First-principles data

[r2SCANh] rhombohedral Bi2 Li1 O6 Sb1 [R3, #146]: computed least direct gap = 4.53 eV, density = 8.09 g/cm³, energy above competing phases = 40 meV/atom
[r2SCANh] tetragonal La2 N2 O2 Ti1 [I4/mmm, #139]: formation energy = -2.65 eV/atom
[r2SCAN+rVV10] PbPtF6 [R-3m]: net magnetic moment = 0.00 μB/atom
[DFT-r2SCAN] ErYCl6 [P-3]: volume = 24.4 Å³/atom
[DFT-r2SCAN] Cs4Cu3F10 [C2]: volume = 18.3 Å³/atom; vs measured: Cs4Cu3F10 (P-1): volume = 18.43 Å³/atom (diffraction)
[r2SCAN+U] cubic F6 Mn1 Pd1 [Fm-3m, #225]: computed band gap = 1.22 eV
[DFT-r2SCAN] monoclinic Cu1 Fe3 O6 [C2, #5]: largest atomic moment = 3.70 μB, magnetisation = 0.11 T, lead of parallel spins over the best other order = -226 meV per magnetic atom
[spin-polarised G0W0 from HSE06] Ni2ScSbO6 [R3]: margin from the conduction edge up to the lowest empty d level by G0W0 from HSE06 = 0.68 eV
[DFT-r2SCAN] TiSi2-type RuAl2: volume = 13.7 Å³/atom
[r2SCAN+rVV10] hexagonal Bi1 Ca2 [P-62m, #189]: volume = 32.5 Å³/atom; vs measured: Bi1 Ca2 (I4/mmm): volume = 30.71 Å³/atom (diffraction)
[DFT-PBE] tetragonal La2 Mg1 O2 Se2 [P42/nmc, #137]: formation energy = -2.56 eV/atom
[DFT-r2SCAN] Cs2Co2O5 [R-3c]: volume = 22.1 Å³/atom
[DFT-r2SCAN] orthorhombic Co1 In1 La6 Si1 [Immm, #71] (remark: the magnetic order is undecided): largest atomic moment = 1.06 μB, magnetisation = 0.00 T, size of the spin polarisation at Fermi level = 13 %, lead of parallel spins over the best other order = 3 meV per magnetic atom
[DFT-HSE06] triclinic ordered Cs2CdI1.5Br2.5 [P1, #1]: computed least direct gap = 4.34 eV
[DFT-r2SCAN] rhombohedral Al1 Mg4 Sb1 Te4 [R3m, #160]: net magnetic moment = 0.00 μB/atom
[DFT-r2SCAN] cubic Al1 Cs1 O4 Ti1 [F-43m, #216]: density = 3.27 g/cm³, energy above competing phases = 6 meV/atom, cohesive energy = 5.97 eV/atom
[DFT-r2SCAN] KV(SO4)2 [C2/m] (remark: the magnetic order is undecided): net magnetic moment = 0.17 μB/atom
[a study of an altermagnet's splitting in HSE06 (with r2SCAN+U's k-mesh correction)] orthorhombic Co1 O2 Zn1 [Pna21, #33]: mean altermagnetic splitting in HSE06 = 0.009 eV
[DFT-HSE06] RbKTiSe3 [Cmcm]: computed band gap = 1.99 eV
[DFT-PBEsol] rhombohedral Cs1 F3 Ge1 [R3m, #160], compare: mixture: volume in PBEsol = 20.69 Å³ per atom, formation energy in PBEsol = -2.451 eV per atom
[DFT-r2SCAN] hexagonal Ga1 Ni6 P2 [P-62m, #189]: computed band gap = 0.00 eV
[r2SCAN+U] cubic Br7 Cr1 Cu4 [F-43m, #216]: shear modulus = 10 GPa, Young's modulus = 27 GPa
[DFT-HSE06] rhombohedral Cu1 F2 Li1 [R-3m, #166]: computed least direct gap = 4.66 eV
[r2SCAN+U+rVV10] tetragonal Cs3 I5 Mn1 [I4/mcm, #140] (remark: the magnetic order is undecided): largest atomic moment = 4.50 μB, magnetisation = 0.14 T, lead of parallel spins over the best other order = 0.0 meV per magnetic atom
[DFT-r2SCAN] tetragonal Al1 Be2 Li1 O4 [I-4, #82]: computed band gap = 6.74 eV
[DFT-HSE06] monoclinic Li2 Mg1 Se4 Si1 [Pc, #7]: computed band gap = 3.81 eV
[DFT-HSE06] rhombohedral Al4C3 [R-3m, #166]: computed least direct gap = 2.89 eV
[DFT-r2SCAN] orthorhombic Al1 Ga1 Pt1 [Cmm2, #35]: computed band gap = 0.00 eV
[DFT-HSE06] rhombohedral O6 Pa1 Ra2 Tl1 [R-3, #148]: computed band gap = 3.98 eV
[r2SCAN+rVV10] trigonal F6 K2 Pt1 [P-3m1, #164]: formation energy = -2.41 eV/atom; vs measured: formation enthalpy = -2055 kJ/mol, or -2.367 eV per atom (at 298 K, by solution calorimetry)
[DFT-HSE06] hexagonal Al1 C1 F1 O3 [P-62c, #190]: computed band gap = 8.19 eV
[DFT-r2SCAN] hexagonal ordered NiTe0.5Se0.5 [P-6m2, #187]: volume = 17.6 Å³/atom